HfGe2 (hafnium digermanide) (Cmcm), neutral missing germanium atom (v_{Ge}) by r2SCAN meta-GGA → vacancy formation energy of the most electronegative element 0.48 eV, vacancy-induced change in total magnetic moment 0.00 μB
manganese germanide Mn5Ge3 (P63/mcm) by r2SCAN meta-GGA → formation energy -0.2 eV per atom
B3ON2F (P21) by r²SCAN+rVV10 → average volume per atom 10 Å³ per atom
yttrium cadmium silicide Y16CdSi11 (P-4) by r2SCAN meta-GGA → incompressibility 71 GPa
W-Ir-Tl compound WIr8Tl (Cmmm) by r2SCAN meta-GGA → formation energy 0.0 eV per atom
sodium neodymium cobalt silicide NaNd2Co2Si2 (I4/mmm) by GGA-PBEsol → average volume per atom 21 Å³ per atom
InGaS3 (P61), (10-10) surface by r2SCAN meta-GGA → surface energy γ 0.5 J/m^2
Mg3Si2 (P4/mbm), (211) surface by r2SCAN meta-GGA → work function Φ 3.8 eV
Ag-Au compound Ag3Au8 (C2/m) by r2SCAN meta-GGA → net magnetic moment μ 0.0 μB/atom
lutetium aluminum oxide Lu17Al15O48 (P-1) by r2SCAN meta-GGA → formation energy -3.6 eV per atom
titanium nitride Ti7N8 (P-43m) by GGA-PBEsol → incompressibility 256 GPa
KVO3 (potassium metavanadate) (Pbcm) by r²SCAN+U+rVV10 → calculated Eg^dir 3.48 eV; vs measured: band gap 3.1 eV (powder, 295 K, diffuse reflectance)